When CaRh$_2$O$_6$ (P$\bar{3}$1m) is calculated with MS1 (remark: doubtful), the volume is 12.9 Å³ per atom.
When Mn$_2$Ge$_2$STe$_3$ (R3m) is calculated with PBEsol+SOC (remark: not the ground state), the calculated band gap is 0.00 eV.
We ran rMS-RPBEl on Si2GeGa (Cm) (remark: doubtful) and found that its mean Fermi velocity is 8.801 10⁵ m/s.
When LiCaN (P42/mmc) is calculated with GGA-PBEsol, the energy of formation is -0.73 eV per atom. When LiCaN (Pnma) is measured, the formation enthalpy is -217 kJ/mol (powder, high-temperature oxide melt drop solution calorimetry).
When Y$_2$SiS (R$\bar{3}$m) is calculated with PET-OMAD-S (machine-learned potential) (remark: without LO-TO splitting), the top optical phonon is 331 cm⁻¹.
When Fe$_{10}$SiGe (C2/m) is calculated with GGA-PBEsol, the volume is 10.9 Å³ per atom.
When FeBe$_3$ (P4/mmm) is calculated with rVV10 (remark: not the ground state), the density of states within about 0.4 eV of the Fermi level is 0.511 states/eV per atom and the largest spin moment on one atom is 1.127 μB.
When TaTi$_3$S$_4$Se$_4$ (P3m1) (on the lattice of TaMo3S4Se4) is calculated with HSE06+D3(BJ), the calculated band gap is 0.00 eV.